TiMo2SiC4 (P3m1); optB86b-vdW; mean density of states in a window of roughly ±0.2 eV centred on E$_{F}$: 0.450 states/eV per atom
tetragonal MoInZn$_{2}$ (#123); PET-OMat-S (machine-learned potential); lowest q = 0 optical phonon frequency ν$_{opt}$ (minus sign if imaginary): 18.55 cm^-1
Lu2CrAuC (P4/mmm), at 4 GPa; HSE06 hybrid DFT; theoretical band gap: 0.00 eV
orthorhombic BaZrF$_{6}$ (#67), +1.5% biaxial strain in the (001) plane; HSE06 hybrid DFT; lattice parameter a: 7.785 Å; lattice constant b: 11.55 Å; length of lattice vector c: 5.457 Å; crystal density: 4.636 g/cm³; nearest-neighbor distance averaged over all atoms: 2.160 Å; minimum first-shell distance around Zr: 2.026 Å [experiment: BaZrF6 (Cmme): a = 7.681, b = 11.357, c = 5.511 Å (293 K, diffraction, on the paper's own axes)]
rhombohedral In$_{4}$BP$_{4}$Sb (#160), at 3 GPa; optPBE-vdW (remark: doubtful); mean density of states in a window of roughly ±0.2 eV centred on E$_{F}$: 0.149 states/eV per atom
monoclinic SrCaBi$_{4}$O$_{8}$ (#8); LAK (remark: doubtful: it includes the strain energy of another functional's geometry); ΔE$_{mix}$ vs. C2/m SrBi$_{2}$O$_{4}$ and C2/m CaBi$_{2}$O$_{4}$: 3.057 meV/atom
rhombohedral CaMgBiBr (#166), on the lattice of CaMgBiI; HSE06+D3 (remark: without LO-TO splitting); highest Γ-point phonon frequency: 249 cm^-1
zinc blende SiC, -0.5% biaxial strain in the (111) plane; GFN1-xTB (tight binding) (remark: without LO-TO splitting); highest Γ-point phonon frequency: 698 cm^-1 [experiment: unstrained SiC (3C (zinc blende), F-43m): highest zone-centre phonon 797.5 cm⁻¹ (292 K, FTIR reflectance)]
monoclinic MgCd$_{2}$Te$_{3}$ (#6); r2SCAN meta-GGA; frequency of the highest optical mode at Γ in the computed cell: 258.0 cm^-1; ΔE$_{mix}$ vs. R3m MgTe and R3m CdTe: 1.608 meV/atom
chalcopyrite AgAlS2 (I-42d); HSE06 hybrid DFT; theoretical band gap: 3.17 eV [experiment: band gap 3.13 eV (chalcopyrite)]
γ′-GaSe (R-3m); TASK; theoretical band gap: 2.08 eV [experiment: GaSe (layered): band gap 2.05 eV (300 K, direct)]
tetragonal Cu$_{2}$MnSbS$_{4}$ (#121); GGA-PBEsol; magnetization M: 0.50 Bohr magnetons per atom
ZrMoS4 (R3m); HSE06+D3(BJ); ΔE$_{f}$: -1.25 eV per atom
monoclinic NbWS$_{4}$ (#10); GGA-PBEsol; mean density of states in a window of roughly ±0.2 eV centred on E$_{F}$: 0.537 states/eV per atom
rhombohedral ScBiSbInO$_{6}$ (#146), at 8 GPa; r2SCAN meta-GGA; theoretical direct gap E$_{g}$,dir: 3.205 eV
tetragonal Li$_{2}$InGaTe$_{4}$ (#82); GGA-PBEsol; harmonic average of the effective mass of holes over crystal directions: 0.362 m_e; isotropic shear modulus μ (Hill approximation): 11.35 GPa; polycrystalline Young's modulus (Hill): 29.95 GPa; c$_{11}$: 36.69 GPa; c$_{12}$: 19.95 GPa
tetragonal Sc$_{2}$YAlN$_{4}$ (#99); HSE06 hybrid DFT; theoretical band gap: 1.02 eV
tetragonal Sc$_{5}$Co$_{4}$Pd (#123); PET-OMat-S (machine-learned potential) (remark: without LO-TO splitting); highest Γ-point phonon frequency: 303 cm^-1
Ce2Rh (R-3m); HSE06 hybrid DFT; mean density of states in a window of roughly ±0.2 eV centred on E$_{F}$: 1.374 states/eV per atom; average v$_{F}$: 2.429 10⁵ m/s
orthorhombic In$_{5}$NAs$_{4}$ (#44); PET-OMat-S (machine-learned potential); lowest q = 0 optical phonon frequency ν$_{opt}$ (minus sign if imaginary): 42.31 cm^-1
Zr2CoRh (P4/mmm); HSE06 hybrid DFT; shear sound speed (polycrystalline): 2.546 km/s; θ$_{D}$^el: 329.8 K
1T-TiSe$_{2}$, -2.4% uniaxial strain along [1-100]; r2SCAN+D3(BJ); lattice parameter a: 3.476 Å; length of lattice vector c: 6.078 Å; crystal density: 5.297 g/cm³; nearest-neighbor distance averaged over all atoms: 2.525 Å; minimum first-shell distance around Ti: 2.525 Å; maximum distance from Ti to its first-shell neighbors: 2.545 Å [experiment: unstrained TiSe2 (hexagonal, P-3m1): density 5.26 g/cm³; unstrained TiSe2 (octahedral, P-3m1): a = 3.535, c = 6.004 Å]
orthorhombic NbV$_{2}$C (#63); HSE06 hybrid DFT; lowest q = 0 optical phonon frequency ν$_{opt}$ (minus sign if imaginary): 180.2 cm^-1
tetragonal Na$_{2}$Mg$_{2}$PBi (#99); r2SCAN+D4; volume per atom: 24.7 Å^3/atom
tetragonal CsCuCl$_{2}$ (#129); GGA-PBEsol (remark: doubtful); harmonic average of the effective mass of holes over crystal directions: 2.092 m_e
tetragonal CaAg$_{3}$Ge (#99); PET-OMat-S (machine-learned potential); lowest q = 0 optical phonon frequency ν$_{opt}$ (minus sign if imaginary): 70.88 cm^-1
hexagonal YRuSi (#187); vdW-DF2; mean density of states in a window of roughly ±0.2 eV centred on E$_{F}$: 0.844 states/eV per atom; average v$_{F}$: 3.344 10⁵ m/s
trigonal CoCu$_{2}$In$_{2}$ (#156); optPBE-vdW; mean density of states in a window of roughly ±0.2 eV centred on E$_{F}$: 0.780 states/eV per atom; spin polarization near the Fermi level: -36.29 %; largest single-site spin moment (m$_{max}$): 0.733 Bohr magnetons
monoclinic TaWSe$_{3}$S (#6); DFT-LDA; mean density of states in a window of roughly ±0.2 eV centred on E$_{F}$: 0.512 states/eV per atom
SrPb3S4 (Pm-3m); r2SCAN meta-GGA; bulk modulus K: 57 GPa
orthorhombic Sn$_{3}$Si$_{2}$ (#44), +1% uniaxial strain along [010], other dimensions held; r2SCAN meta-GGA (remark: without LO-TO splitting); highest Γ-point phonon frequency: 382 cm^-1
rhombohedral CsInS$_{2}$ (#166); r2SCAN meta-GGA (remark: without LO-TO splitting); highest Γ-point phonon frequency: 285 cm^-1